* NaInF₄ (space group P2₁/c): HSE06 volume 15 Å³/atom
* BaSrMn₃As₄ (space group Amm2): r2SCAN volume 24 Å³/atom
* Cs₄Si₅P₄S₆ (space group I4̄): r2SCAN+rVV10 volume 28 Å³/atom
* Ba₄Bi₂O (space group I4/mmm): HSE06 volume 37 Å³/atom
* Ru2SiAs (space group Pmn21): r2SCAN volume 14 Å³/atom
* Sr₃MnNb₂O₉ (space group P321): r2SCAN+U volume 13 Å³/atom
* ThCO (space group C2/m): PBE volume 15 Å³/atom
* Fe₂GeSe₅ (space group C2): r2SCAN volume 26 Å³/atom
* C40 VSi2 (space group P6222): PBE volume 13 Å³/atom; vs observed: volume = 12.82 Å³/atom (diffraction)
* Mn₄CuGe₃O (space group P6₃22): r2SCAN volume 14 Å³/atom
* IrBi₂ (space group P2₁/c): r2SCAN volume 26 Å³/atom
* TlAlAs₂O₆ (space group P3̄): r2SCAN+rVV10 volume 14 Å³/atom
* CuAu (space group Imma): r2SCAN volume 15 Å³/atom; vs observed: volume = 14.44 Å³/atom (diffraction)
* Li2CaBeN2 (space group Pnnm): r2SCAN volume 11 Å³/atom
* Rb₃K₅Be₈O₁₂ (space group Pm): r2SCAN+rVV10 volume 14 Å³/atom
* Li2MgGe5 (space group I-42d): r2SCAN volume 21 Å³/atom